crystal & space group & case & method & remark & result & experiment \\
\hline
Mo$_{4}$Y$_{2}$O$_{15}$ & P2$_{1}$/c & r2SCAN-optimized structure & G0W0@HSE06 & - & calculated band gap 6.13 eV & band gap 3.5 eV (monoclinic, powder, UV-vis diffuse reflectance) \\
pyrite-type RuS2 & Pa-3 & - & revTPSS & - & volume per atom 14.8 Å³ per atom & volume 14.72 Å³/atom (diffraction) \\
chalcopyrite LiInTe2 & I-42d & - & vdW-DF-cx & - & a-axis length 6.486 Å; unit-cell parameter c 12.628 Å & a = 6.418, c = 12.498 Å (chalcopyrite) \\
Bi$_{5}$Ti$_{3}$Cs & P6/mmm & - & revTPSS & - & C$_{33}$ 18.1 GPa; C$_{44}$ 11.1 GPa; C$_{66}$ 27.3 GPa & - \\
perovskite FeDyO$_{3}$ & - & - & revPBE & - & static relative permittivity 53.8 & static permittivity 24.2 (along b, 2 K, LCR meter at 27 kHz) \\
calcite-type NiCO$_{3}$ & - & - & vdW-DF3-opt2 & in its own antiferromagnetic order & net magnetic moment μ 0.00 μB/atom & - \\
CdCeCsSe$_{3}$ & Cmcm & - & BLYP & - & volume per atom 37.7 Å³ per atom & volume 32.91 Å³/atom (153 K, diffraction) \\
CuBaSF & P4/nmm & - & PBE0 & - & calculated minimum direct energy gap 3.54 eV & optical gap 3.2 eV (at about 300 K) \\
Ga4SnSe7 & Pc & - & optB88-vdW & - & formation enthalpy -0.57 eV/atom & - \\
BiAgP$_{2}$Se$_{6}$ & R-3 & - & revPBE & it relaxed far from the starting structure & volume per atom 39.1 Å³ per atom & volume 25.30 Å³/atom (293 K, diffraction) \\
BaH$_{2}$ & Pnma & - & GGA-PBE & - & formation enthalpy -0.51 eV/atom & formation enthalpy -41 kcal/mol (298 K) \\
B1 RbBr & - & - & AM05 & - & formation enthalpy -1.73 eV/atom & formation enthalpy -389.2 kJ/mol (298 K) \\
BiAgCs$_{2}$Br$_{6}$ double perovskite & - & - & B3LYP & the highest polar mode's & TO(Γ) frequency 118 cm⁻¹ & - \\
B2 CdTm & - & - & r2SCAN+D4 & - & formation enthalpy -0.36 eV/atom & - \\
Al$_{2}$Li$_{3}$ & R-3m & - & LAK & - & volume per atom 16.0 Å³ per atom & - \\
RuO$_{2}$ & Pa-3 & - & HSEsol & - & polycrystalline shear modulus G 163 GPa; E$_{iso}$ 419 GPa; ν$_{iso}$ 0.283; C$_{11}$ 484 GPa; C$_{12}$ 241 GPa; C$_{13}$ 241 GPa & - \\
Mn5Si3-type Zr$_{5}$Si$_{3}$ & - & - & vdW-DF-cx & - & formation enthalpy -0.87 eV/atom & formation enthalpy -613 kJ/mol \\
Co$_{3}$YB$_{2}$ & P6/mmm & - & PBE+D3 & - & volume per atom 10.6 Å³ per atom & volume 11.11 Å³/atom (diffraction) \\
SrB4O7 & Pmn21 & - & HSE06 hybrid DFT & - & calculated band gap 9.19 eV & optical gap 10.33 eV (orthorhombic Pmn21, optical absorption edge) \\
rhombohedral Sb$_{2}$Te$_{3}$ & - & r2SCAN+rVV10 optimized structure & RPA & - & formation enthalpy -0.11 eV/atom & formation enthalpy -56.49 kJ/mol (273 K, metal solution calorimetry) \\
XA-type CoFe$_{2}$Si & - & - & HSEsol & - & volume per atom 10.8 Å³ per atom & - \\
zinc-blende AlP & F-43m & - & optB86b-vdW & - & TO(Γ) frequency 432 cm⁻¹ & zone-centre TO phonon 54.5 meV (zincblende) \\
CrCl$_{2}$ & Pnnm & - & GGA-PBEsol & - & a-axis length 5.958 Å; lattice parameter b 6.497 Å; unit-cell parameter c 3.354 Å & a = 5.974, b = 6.624, c = 3.488 Å (diffraction, on the paper's own axes) \\
siderite (FeCO3) & R-3c & - & PBE0 & - & electronic dielectric constant 3.17 & - \\
Cu3N & Pm-3m & - & RPBE & without LO-TO splitting & highest optical phonon frequency at Γ 596 cm⁻¹ & Cu3N (cubic anti-ReO3, Pm-3m): highest zone-centre phonon 629.1 cm⁻¹ (film, FTIR reflectivity and transmissivity) \\
PrNi & Cmcm & - & GGA-PBE & - & volume per atom 22.6 Å³ per atom & volume 22.06 Å³/atom (diffraction) \\
Ru2VSi & Fm-3m & - & r2SCAN0 & - & a-axis length 5.867 Å & - \\
cubic TiBaO$_{3}$ & - & - & RPBE & - & polycrystalline shear modulus G 98.6 GPa; E$_{iso}$ 242 GPa; ν$_{iso}$ 0.229; C$_{11}$ 255 GPa; C$_{12}$ 95.8 GPa; C$_{13}$ 95.8 GPa & Young's modulus 120 GPa (cubic, ceramic, above Tc), C11 214 GPa (cubic), C12 140 GPa (cubic); TiBaO3 (P4mm): shear modulus 38 GPa (ceramic, 298 K, about 99% dense, ultrasonic), Poisson's ratio 0.34 (296 K) \\
Cd$_{3}$Cs$_{2}$Te$_{4}$ & Ibam & - & vdW-DF3-opt2 & - & volume per atom 37.7 Å³ per atom & volume 37.08 Å³/atom (diffraction) \\
LaOBr & P4/nmm & - & HSE06+D3 & - & formation enthalpy -3.25 eV/atom & - \\
orthorhombic SiS$_{2}$ & - & - & vdW-DF3-opt2 & - & volume per atom 23.8 Å³ per atom & volume 24.96 Å³/atom (diffraction) \\
chalcopyrite SnCdP$_{2}$ & I-42d & - & LAK & - & calculated band gap 0.95 eV & band gap 1.23 eV (77 K, direct, A transition, photoluminescence) \\